Calculated properties

Formula & Space group & System & Functional & Volume [A^3/atom] & observed \\
\hline
TaTiW2 & Imm2 & - & MS2 & 16 & - \\
Ti₁₀PbSi & C2/m, no. 12 & - & DFT-HSE06 & 17 & - \\
Pd₂SiGeS₈ & P1̄, no. 2 & - & rVV10 & 19 & - \\
Cd₅OS₄ & I4̄m2, no. 119 & - & SevenNet-l3i5 (machine-learned potential) & 24 & - \\
LiTaIrAl & F4̄3m, no. 216 & - & PET-MAD-S 1.6 (machine-learned potential) & 14 & - \\
WRuSiGe₃ & Amm2, no. 38 & - & DFT-r2SCAN & 15 & - \\
SrP₂O₆ & P3̄1m, no. 162 & - & DFT-r2SCAN & 11 & SrP2O6 (P21/c): volume 13.76 Å³/atom (diffraction) \\
TiAs & P6̄m2, no. 187 & -1% biaxial strain in the (0001) plane & DFT (LDA) & 16 & - \\
RbRhF₆ & R3̄m, no. 166 & - & DFT-r2SCAN & 16 & - \\
Al₂B₃N₄P & Imm2, no. 44 & - & DFT-PBEsol & 9 & - \\
ordered MgBr₀.₅I₁.₅ & Pm, no. 6 & -3% uniaxial strain along [010] & r2SCAN+rVV10 & 32 & - \\
NiAu₄In & P4/mmm, no. 123 & - & DFT-HSE06 & 17 & - \\
Pd₂In₃ & P3̄m1, no. 164 & -2.4% biaxial strain in the (0001) plane & DFT-r2SCAN & 19 & - \\
inverse spinel MgGa₂O₄ & Imma, no. 74 & - & r2SCAN+D3(BJ)-ATM & 10 & - \\
TiZrS₂Se₂ & P3̄m1, no. 164 & at 6 GPa & r2SCAN+D3(BJ) & 20 & - \\
TaIr & P4/mmm, no. 123 & - & optB88-vdW & 16 & TaIr (Pmma): volume 15.47 Å³/atom (diffraction) \\